Computed values

1. monoclinic ordered MoSe₀.₇₅S₁.₂₅ [Cm], biaxially strained by -3.6% in the (100) plane, cell otherwise fixed: r2SCAN+rVV10 computed smallest valence-to-conduction band gap at the same k-point 1.281 eV
2. trigonal NbWS₃Se [P3m1], +1% strain applied along the [112̄0] axis: PBE+D3(BJ) volume per atom 19 Å³ per atom
3. α-silicon nitride [P31c]: r2SCAN meta-GGA computed bandgap 5.3 eV; vs experiment: optical gap = 5.6 eV (powder, diffuse reflectance edge)
4. triclinic Ba₃V₂P₄O₁₈ [P1̄]: r2SCAN meta-GGA largest local magnetic moment (spin contribution) 0.000 μB
5. orthorhombic SnGeSi₂O₈ [Cmmm]: rigid-ion Morse (force field) (remark: without LO-TO splitting) highest optical phonon frequency at Γ 974 cm⁻¹
6. hafnium silicon telluride, two-dimensional crystal: PET-MAD-S 1.6 (machine-learned potential) (remark: without LO-TO splitting) highest optical phonon frequency at Γ 320 cm⁻¹
7. monoclinic nickel(II) tungstate: HSE06 hybrid DFT computed bandgap 3.4 eV; vs experiment: optical gap = 3.0 eV (from a Tauc plot that assumes an indirect gap, at room temperature, by optical absorption, on a platelet of compacted powder)
8. inverse spinel magnesium orthostannate [Imma]: GGA-PBE volume per atom 12 Å³ per atom
9. tetragonal SnPbO₂ [P4mm], biaxially strained by -3% in the (001) plane: PBE+D3(BJ) strain energy 16.57 meV per atom, mean in-plane normal stress in the tension-positive convention -4.790 GPa
10. orthorhombic ordered Sn₀.₁Si₀.₉ [Imm2]: PET-OMat-S (machine-learned potential) bulk modulus B 79 GPa
11. cubic Ta₂MoLi [Fm3̄m]: PET-OMAD-S (machine-learned potential) volume per atom 16 Å³ per atom
12. monoclinic Zn₂Sn₂P₃As [C2], biaxially strained by +2% in the (010) plane: HSE06@PBE computed smallest valence-to-conduction band gap at the same k-point 1.161 eV
13. 1T-tantalum diselenide, biaxially strained by -2.25% in the (0001) plane: DFT-LDA volume per atom 20 Å³ per atom; vs experiment: unstrained TaSe2 (P63/mmc): volume = 21.75 Å³/atom (diffraction)
14. orthorhombic Cd₂Sn₂S₃Te [Pmmm]: revPBE+SOC DOS within ~0.2 eV of E_F 0.201 states/eV per atom
15. InVGe2 [R3m]: GGA-PBEsol DOS within ~0.2 eV of E_F 0.504 states/eV per atom, avg. Fermi velocity v_F 4.062 10⁵ m/s
16. AlBN2 [P-4m2]: GGA-PBE volume per atom 8 Å³ per atom